Q: What does DFT (r2SCAN) give for tellurium at the cadmium position in chalcopyrite cadmium tin phosphide (1 out of 8)?
A: The unit-cell parameter a is 5.960 Å, the length of lattice vector c is 11.64 Å, the mean dopant-site bond length (CN = 4) is 2.928 Å and the ΔV/V (per-atom volumes) is 1.167 %.

Task: estimate the DFT (r2SCAN) result for FeSO4 [Pnma].
Answer: unit-cell parameter a 8.708 Å, cell parameter along the b axis 6.787 Å and length of lattice vector c 4.797 Å
When it is measured, a = 8.704, b = 6.801, c = 4.787 Å (293 K, diffraction, on the paper's own axes).

Q: What does hybrid DFT (HSE06) give for tetragonal AcSrO₂I [I4mm]?
A: The unit-cell parameter a is 4.302 Å and the length of lattice vector c is 14.05 Å.

Task: estimate the DFT (PBEsol) result for A15 niobium-tin.
Answer: unit-cell parameter a 5.259 Å
When Nb3Sn (Pm-3n) is measured, a = 5.29 Å.